Sn4Pt in Ccce (uniaxial strain ∥ [001]: -3%) was studied in PET-MAD-S 1.6 (machine-learned potential), where its atomic volume equals 23.7 A^3/atom. Experiment gives unstrained Sn4Pt (Ccce) a volume of 23.39 Å³/atom (diffraction).
ZrSi3C4 in Pm (3 GPa) was studied in PBEsol, where its atomic volume equals 12.4 A^3/atom.
AcH2 in Fm-3m (-2.25% uniaxial strain along [111]) was studied in SevenNet-l3i5 (machine-learned potential), where its atomic volume equals 17.0 A^3/atom.
Within r2SCAN, VGaMg2P4 in I-4 is found to have an atomic volume of 22.0 A^3/atom.